First-principles data

[rVV10] TiSTe in P3m1, freestanding sheet, 4 monolayers: cleavage energy = 0.43 J m⁻²
[PET-OMat-S (machine-learned potential)] sodium manganese chloride (Na2MnCl4) in Pbam: V/N = 23.3 A^3/atom; vs measured: volume = 22.66 Å³/atom (diffraction)
[PBEsol] scandium gallium aluminum oxide (Sc2GaAlO6) in R3, neutral V_O defect (site 2 of 2), supercell size: 40 atoms: average outward breathing displacement of the defect's nearest neighbours = -0.066 Å, largest displacement magnitude among host-lattice atoms = 0.551 Å
[r2SCAN] hafnium tantalum carbide (HfTaC2) in R-3m, (11-20) surface, film thickness 6.4 Å: DOS within ~0.2 eV of EF = 0.356 states/eV per atom
[PBEsol] Ni12Al2BiSb in Fmm2: mean bond length at the Sb site for 12-fold coordination = 2.577 Å
[PBEsol] cerium gold antimonide (CeAuSb2) in P4/nmm, (1 0 0) surface, film thickness 6.6 Å: surface formation energy = 0.98 J m⁻²
[PBE] Ti2SiGe in P2/m, neutral Si_Ge defect, supercell size: 24 atoms: DOS within ~0.4 eV of EF = 0.661 states/eV per atom
[optB88-vdW] ZrPtSe3Te in P3m1, neutral Zr_i defect, 24 atoms per supercell, pure elements as reference (remark: doubtful: it includes the strain energy of another functional's geometry): ΔEf = -1.26 eV
[PBEsol] tantalum niobium nitride (TaNbN2) in P-6m2, (11-20) surface, film thickness 7.4 Å: DOS within ~0.2 eV of EF = 0.476 states/eV per atom
[HSE06@PBE] NaLiSb2Se4 in Cm, (010) surface, 14.3 Å film: theoretical lowest direct bandgap = 0.587 eV
[PBEsol] LiAuSn2 in P-3m1, (10-10) surface, 7.5 Å film: average distance from each atom to its closest neighbor = 2.690 Å, separation of the film's two opposite outermost atomic planes = 5.964 Å, minimum distance between any two atoms = 2.663 Å
[PBE] tetragonal silver indium selenide: V/N = 29.0 A^3/atom; vs measured: volume = 27.27 Å³/atom (diffraction)
[PBEsol] magnesium zinc oxide (MgZn2O3) in P31m: unit-cell edge length a = 5.633 Å, cell length c = 5.178 Å
[PBEsol] germanium nitride in I-43d, neutral V_N defect, supercell size: 28 atoms (remark: doubtful): total magnetic moment per cell = 0.926 μ_B
[LDA] MgTa2O6 in P42/mnm, (001) surface, 18.5 Å film: valence band maximum below the vacuum level = 7.82 eV
[PBE+D3(BJ)] rutile germanium dioxide (1 0 0) surface in P42/mnm, film thickness 4.4 Å: CBM depth below vacuum = 5.87 eV